DFT results

Q: What does HSE06+BSE give for BrCl3CsMgRb [#107]?
A: The binding energy of the lowest Q = 0 exciton is 0.915 eV, the E_opt (first bright exciton) is 4.947 eV and the refractive index at 589 nm including excitonic effects is 1.814.

Q: What does HISS give for Al2BaS4 [#97] (remark: doubtful)?
A: The directionally averaged hole effective mass (harmonic mean) is 1.647 m₀.

Q: What does HSE06+D3(BJ) give for ZrTiS6 [Pm]?
A: The volume per atom is 18.6 Å3/atom.

Task: estimate the r2SCAN+SOC result for HgI3Na [#12].
Answer: E_f -0.93 eV per atom

Task: estimate the Stillinger-Weber (force field) result for TeZn [#181] (remark: doubtful: it relaxed to a cell whose proportions differ from the given one's by over 8%).
Answer: volume per atom 26.8 Å3/atom
Measurements on TeZn (F-43m) find a volume of 28.22 Å³/atom (diffraction).

Task: estimate the SCAN result for BeMgSe3Zn [#156].
Answer: volume per atom 21.9 Å3/atom

Task: estimate the MACE-MPA-0 (machine-learned potential) result for Al3Ga2O8 [#12].
Answer: frequency of the lowest Γ-point optical mode (negative values denote imaginary frequencies) 147.9 cm^-1

Q: What does r2SCAN give for HfPtSe8SnTi [#10] (remark: doubtful: it includes the strain energy of another functional's geometry)?
A: The energy of mixing ΔE_mix (reference states: Hf2SnPtSe8 and Ti2SnPtSe8, both in space group P2/m) is 0.980 meV atom⁻¹.

Q: What does r2SCAN give for AsBi3Ga4 [#215]?
A: The E_f is -0.09 eV per atom.

Task: estimate the r2SCAN result for CrAs2 [P-6m2].
Answer: volume per atom 17.1 Å3/atom

Task: estimate the r2SCAN result for Al2TaZn [#119].
Answer: DOS within ~0.2 eV of EF 0.315 states/eV per atom and average Fermi velocity 6.006 10⁵ m/s

Q: What does LAK give for YCuGa5 [P4/mmm] (remark: doubtful: it includes the strain energy of another functional's geometry)?
A: The E_f is -0.30 eV per atom.

Task: estimate the PBEsol result for MoP [#187] (+1% biaxial strain in the (11-20) plane) (remark: without LO-TO splitting).
Answer: top zone-centre optical mode 403 cm^-1
Experiment gives unstrained MoP (P-6m2) a highest zone-centre phonon of 409 cm⁻¹ (single crystal, Raman at room temperature).

Task: estimate the MS2 result for TiNbGe [I4/mmm].
Answer: E_f -0.58 eV per atom

Task: estimate the HSE06 result for As2GeSb2SiZn2 [#5].
Answer: E_f -0.13 eV per atom

Q: What does HSE06 give for Cl4I2Rb2Te [#87]?
A: The computed VBM–CBM gap is 2.55 eV.

Task: estimate the r2SCAN result for Cu2PdSn2 [#187].
Answer: bulk resistivity × MFP, c direction 16.98 10⁻¹⁶ Ω m²

Task: estimate the HSE06 result for O2Si [#155].
Answer: unit cell dimension a 7.983 Å, c-axis lattice parameter 7.840 Å, crystallographic density Dx 2.075 g/cm3, mean nearest-neighbour distance 1.613 Å, distance from oxygen to the closest atom in its first coordination shell 1.608 Å and maximum first-shell bond length around oxygen 1.622 Å
Experiment gives O2Si (amorphous, fused quartz fiber) a density of 2.2 g/cm³.

Task: estimate the r2SCAN result for Rb2SSb2Te3 [#1].
Answer: crystallographic density Dx 4.167 g/cm3, mean nearest-neighbour distance 2.838 Å, unit cell dimension a 6.643 Å, b-axis length 7.075 Å, c-axis lattice parameter 7.614 Å and average distance from Te to its 2 nearest neighbors 2.949 Å

Task: estimate the PET-OMat-S (machine-learned potential) result for FeRh2Ti3 [#123].
Answer: isotropic shear modulus μ (Hill approximation) 60.02 GPa, Young's modulus E in the Hill approximation 162.1 GPa, C11 281.7 GPa, C12 115.0 GPa, C13 143.9 GPa and C33 250.1 GPa

Q: What does r2SCAN give for Ag2Cl6InNa [#146] (-4.5% biaxial strain in the (0001) plane, other dimensions held)?
A: The static relative permittivity is 7.0.

Q: What does r2SCAN+D3(BJ) give for PdS4Si [#12]?
A: The volume per atom is 18.5 Å3/atom.

Q: What does r2SCAN give for AgCuF6 [#148]?
A: The crystallographic density Dx is 4.751 g/cm3 and the mean nearest-neighbour distance is 1.899 Å.

Task: estimate the rVV10 result for 3R-S2Ta [#160] (+2% biaxial strain in the (0001) plane, other dimensions held).
Answer: DOS within ~0.2 eV of EF 0.885 states/eV per atom, average Fermi velocity 2.267 10⁵ m/s, E_strain 12.20 meV atom⁻¹ and avg. in-plane stress (+ = tension) 4.663 GPa

Task: estimate the r2SCAN+D4 result for Ca2O3Zn [#9].
Answer: direction-averaged optical dielectric constant 3.398 and zero-frequency electronic refractive index (directional average) 1.843

Q: What does r2SCAN give for NScZr [#187]?
A: The e-ph resistivity at 300 K (I ∥ ab) is 33.61 micro-ohm cm, the ρc (phonon-limited, 300 K) is 138.0 micro-ohm cm, the electron-phonon interaction constant lambda is 0.298 and the electron mean free path at 300 K is 10.56 nm.

Q: What does r2SCAN give for FeO6Sr2Ta [#225] (remark: not the ground state)?
A: The volume per atom is 12.6 Å3/atom.
When FeO6Sr2Ta (P21/c) is measured, the volume is 12.57 Å³/atom (diffraction).

Task: estimate the HSE06 result for AlCaF6 [#225] (-0.75% uniaxial strain along [111]) (remark: doubtful: the cells may be in different spin or electronic states, so their differences needn't come from the stated change).
Answer: DOS within ~0.2 eV of EF 0.720 states/eV per atom, E_strain -4.182 meV atom⁻¹ and uniaxial stress σ (positive in tension) -0.220 GPa

Task: estimate the r2SCAN result for L12 Al3Zr.
Answer: crystallographic density Dx 4.194 g/cm3, mean nearest-neighbour distance 2.889 Å, unit cell dimension a 4.085 Å and mean distance between the aluminum site and the 12 closest atoms 2.889 Å
In experiments on it, a = 4.08 Å (L1_2). In experiments on Al3Zr (tetragonal, I4/mmm), the density is 4.1 g/cm³.

Task: estimate the mBEEF result for Cu2GeO4 [#15] (+2.4% uniaxial strain along [100]).
Answer: net magnetic moment μ 0.00 μB per atom

Q: What does PET-MAD-S 1.6+D3(BJ) (machine-learned potential) give for Cd3Hg2S8Zn3 [#156]?
A: The isotropic shear modulus μ (Hill approximation) is 18.39 GPa, the Young's modulus E in the Hill approximation is 50.43 GPa, the C11 is 86.31 GPa, the C12 is 52.28 GPa, the C13 is 48.09 GPa and the C33 is 120.0 GPa.

Q: What does PET-OMAD-S (machine-learned potential) give for AlIn3Ta6Zn2 [#107]?
A: The incompressibility is 160 GPa.